Simulation summary

Calculations on GaSr (Cmcm) with r²SCAN yield a real part of the dielectric constant at a wavelength of 633 nm of 0.25 and an imaginary part of the dielectric function at 633 nm of 11.
Experiment gives WS2 (3R, R3m) an electronic permittivity of 6.8 (along c, from reflectance at 0.83 um, at liquid-nitrogen temperature). Experiment gives WS2 (P63/mmc) a size of the birefringence of 1.31 (roughly, optically negative, for light of 1,550 nm, by spectroscopic ellipsometry, on exfoliated multilayer flakes). Experiment gives WS2 (layered, uniaxial, P63/mmc) a refractive index of 2.44 (at 1550 nm, along c, spectroscopic ellipsometry). With r2SCAN+rVV10 shifted to the HSE06 gap, we obtain for tungsten disulfide (WS2) (P-6m2) a long-wavelength index of refraction of 3.13, a clamped-ion dielectric permittivity ε(∞) of 9.80, a real refractive index (589 nm) of 3.62, a Δn(λ → ∞) of 0.733, an optical birefringence at 589 nm of 1.242 and a direct absorption onset at α = 1 μm⁻¹ of 2.31 eV.